Calculated properties

PBEsol predicts that In6P3As2Sb (#156) (-1.5% equibiaxial strain in (0001), other strain components zero) has a strain energy E_s of 5.573 meV per atom and a mean biaxial stress (tension positive) of -2.211 GPa. PBEsol predicts that GeSn3O8 (#10) has a CBM effective mass of 0.19 m_0. LAK predicts that TaNbCo6 (#123) has a density of electronic states g(E) within roughly 0.2 eV on either side of the Fermi level of 0.593 states/eV per atom. PBEsol predicts that Ga3AlP3Sb (P3m1) (+3% biaxial strain in the (10-10) plane, other dimensions held) has a strain energy E_s of 19.63 meV per atom and a mean biaxial stress (tension positive) of 4.617 GPa. PBE predicts that BaCaZr2O6 (#225) has a calculated direct band gap of 3.205 eV. MACE-MPA-0 (machine-learned potential) predicts that Sc2AlN3 (#8) has a frequency of the lowest Γ-point optical mode (negative values denote imaginary frequencies) of 132.6 cm^-1. PBEsol gives Ga3AlAs3Sb (P3m1) an enthalpy of formation of -0.23 eV/atom. PBE predicts that WO2Se (#123) has a length of lattice vector a of 3.803 Å, a unit-cell parameter c of 5.064 Å, a calculated density of 6.685 g/cm3 and a nearest-neighbor distance averaged over all atoms of 2.059 Å. r2SCAN gives GeSi3C3Sn (#8) (+1% equibiaxial strain in (100), other strain components zero) a nearest-neighbor distance averaged over all atoms of 1.992 Å, a shortest Ge–neighbor distance in the first coordination shell of 2.284 Å and a distance from germanium to the furthest atom in its first coordination sphere of 2.504 Å. PBEsol predicts that RhCo (#187) has a total magnetic moment per atom of 1.18 Bohr magnetons per atom. PBE+D3(BJ) predicts that Sb2S3 (#166) (+1.5% equibiaxial strain in (0001), other strain components zero) (remark: without LO-TO splitting) has a highest optical phonon frequency at Γ of 277 cm^-1. PET-MAD-S 1.6 (machine-learned potential) gives In2GaAlN4 (#156) (-1% isotropic strain within the (0001) plane) a V/N of 13.0 Å³ per atom. PBE predicts that Ta6Fe8Ni8Ge7 (#225) has a total magnetic moment per atom of 0.00 Bohr magnetons per atom. PBE predicts that V9Tc4P (#194) has an enthalpy of formation of -0.09 eV/atom. PBE predicts that Sr2HfZrO6 (Fm-3m) (remark: doubtful: it includes the strain energy of another functional's geometry) has an enthalpy of formation of -3.47 eV/atom. PBE predicts that YbO (#225) has a CBM effective mass of 0.46 m_0. SevenNet-l3i5 (machine-learned potential) predicts that Bi2FeAlO6 (P4/mmm) has a V/N of 11.4 Å³ per atom. PBE predicts that Fe3Ni2 (#123) (+2.4% isotropic strain within the (001) plane) has a V/N of 11.6 Å³ per atom. PBEsol predicts that HfVO4 (#7) (+2% isotropic strain within the (001) plane) has a density of electronic states g(E) within roughly 0.4 eV on either side of the Fermi level of 0.361 states/eV per atom, a spin polarization ratio near the Fermi energy of 97.93 %, a maximum spin magnetic moment on a single atom of 0.773 μB, a strain energy E_s of 8.850 meV per atom and a mean biaxial stress (tension positive) of 6.952 GPa. PBE0@PBE gives WS2 (#194) (-1.2% isotropic strain within the (0001) plane) a calculated bandgap energy of 2.02 eV. Measurements on unstrained WS2 (P63/mmc) find a band gap of 1.4 eV (indirect, bulk). PBE+D3(BJ) gives In2TeSe (#160) a V/N of 31.9 Å³ per atom. PBE gives an atomically thin sheet of ZrTiSe2Te2 (biaxial in-plane strain ε = +1.5%) an average in-plane stress (tensile positive) of 0.983 N/m. HSE06 predicts that a sheet of HfMoTe4 (+0.8% biaxial strain in its plane) (remark: doubtful: the k-mesh, or the interpolation on it, may be too coarse) has a vacuum work function of 5.43 eV. rVV10 predicts that TiGeSe4 (#10) has a B_0 of 38 GPa. PBE gives BaMgC2O6 (#166) (+2.25% isotropic strain within the (10-10) plane) a strain energy E_s of 4.548 meV per atom and a mean biaxial stress (tension positive) of 2.728 GPa. SevenNet-l3i5 (machine-learned potential) predicts that InAlTe2 (#166) has a frequency of the lowest Γ-point optical mode (negative values denote imaginary frequencies) of 51.65 cm^-1. PBEsol+D3(BJ) predicts that Janus SnSSe (#156) has a V/N of 22.4 Å³ per atom. LDA predicts that CdZnS2 (Ima2) has a total energy with respect to the P-4m2-ordered phase of 7.133 meV per atom. PBEsol gives InAlN2 (#156) (at 4.5 GPa) (remark: without LO-TO splitting) a highest optical phonon frequency at Γ of 734 cm^-1. PET-MAD-S 1.6 (machine-learned potential) predicts that WMoC (#160) has an enthalpy of formation of -0.07 eV/atom. PET-OMat-S (machine-learned potential) predicts that alpha-Ta5Si3 (I4/mcm) (-1.6% biaxial strain in the (001) plane) has a V/N of 15.7 Å³ per atom. As measured, unstrained Ta5Si3 (I4/mcm) has a volume of 15.44 Å³/atom (diffraction). PBEsol gives AgTa3O8 (#59) a V/N of 13.9 Å³ per atom.